MACE-MPA-0 (machine-learned potential) predicts that γ′-Ni3Al in Pm-3m has a V/N of 11.3 Å³ per atom.
GFN1-xTB (tight binding) predicts that TiPt2S2Se4 in P3m1 (-1% biaxial strain in the (0001) plane) (remark: doubtful: it relaxed to a cell whose proportions differ from the given one's by over 8%) has a N(E) within ~0.2 eV of EF of 1.156 states/eV per atom, a strain-induced change in total energy of 1.175 meV per atom and an average in-plane stress (tensile positive) of -0.916 GPa.
LDA+SOC gives Fr2 S1 Se2 in Cmc2₁ (remark: doubtful: it includes the strain energy of another functional's geometry) a ΔE_mix vs. Cmc21 Fr₂Se₃ and Cmc21 Fr₂S₃ of 31.04 meV per atom.
DFT-PBEsol predicts that Mo2 Nb1 Sb1 in P4₂/mmc has an intrinsic resistivity at 300 K of 17.7 μΩ cm.
DFT (LDA) predicts that vacancy-ordered double perovskite Cs₂PtBr₆ has a V/N of 30.4 Å³ per atom.
DFT-HSE06 gives Fe1 Rb1 Te2 in C2/c a mean Te-site bond distance (CN = 2) of 2.584 Å.
DFT-PBEsol predicts that Au2 Cr1 O2 in P-3m1 ((0001) plane strained biaxially by +1%) (remark: doubtful) has a N(E) within ~0.2 eV of EF of 0.474 states/eV per atom.
DFT-r2SCAN gives O1 Ti2 Zr1 in Imma (remark: doubtful: the cells may differ in a second way, such as a distortion that only some of them made, so their differences needn't come from the stated change) a formation energy of -1.56 eV atom⁻¹.
HISS+SOC gives L12 TiIr₃ in Pm-3m a N(E) within ~0.2 eV of EF of 0.444 states/eV per atom and a mean carrier speed at the Fermi energy of 5.524 10⁵ m/s.
DFT-HSE06 gives Ir2 Mg3 Rh1 Si3 in P-62m a N(E) within ~0.2 eV of EF of 0.321 states/eV per atom.
DFT-PBEsol gives Ba2GeSe4 in Ama2 (-0.8% biaxial strain in the (001) plane) a V/N of 31.0 Å³ per atom. As measured, unstrained Ba2GeSe4 (P21/m) has a volume of 30.72 Å³/atom (diffraction).
r2SCAN+D3(BJ) predicts that Ba2 La1 Nb1 O6 in C2/m (uniaxial strain ∥ [010]: +1%) has a calculated band-gap energy of 3.60 eV.
DFT-PBEsol gives Ba2 Ni1 Zn1 in R3m a formation energy of -0.12 eV atom⁻¹.
DFT-HSE06 gives Sn3SiGe4 in Cm a V/N of 27.0 Å³ per atom.
DFT-r2SCAN predicts that Al1 As1 In2 P2 in Cm has a formation energy of -0.47 eV atom⁻¹.
vdW-DF3-opt2 predicts that Cd2ScZn in F-43m has a formation energy of -0.23 eV atom⁻¹.
WC gives ScIn3S6 in R3 (remark: doubtful: it includes the strain energy of another functional's geometry) a formation energy of -0.91 eV atom⁻¹.
DFT-PBEsol predicts that Ag3 Zn1 in Pmmm has a lowest optical phonon frequency at Γ (imaginary shown as negative) of 65.52 1/cm, an EPC constant λ of 0.253 and an electron mean free path at room temperature of 23.23 nm.
optPBE-vdW predicts that Co1 In1 in Pm-3m has a formation energy of 0.17 eV atom⁻¹.
DFT-r2SCAN predicts that Te2SeSO8 in Cm (+3% biaxial strain in the (010) plane) has a lowest optical phonon frequency at Γ (imaginary shown as negative) of -78.23 1/cm, an average high-frequency dielectric constant of 4.054 and a direction-averaged n(0) of 2.013.
DFT-HSE06 predicts that Mg1 S2 Se4 Zn5 in Cm ([001] axis strained by -1.5%, remaining dimensions unchanged) has a calculated smallest valence-to-conduction band gap at the same k-point of 2.823 eV.
DFT-HSE06 gives As1 Ba4 F1 Se2 in P2/m a V/N of 34.6 Å³ per atom.
BEEF-vdW predicts that Fe1 Ir7 in Fm-3m (external pressure of 5 GPa) (remark: not the ground state; doubtful) has a N(E) within ~0.2 eV of EF of 0.982 states/eV per atom.
DFT-PBEsol predicts that Al3 In3 N1 P5 in P3m1 (remark: without LO-TO splitting) has a highest phonon wavenumber at q = 0 (without LO–TO splitting) of 511 1/cm.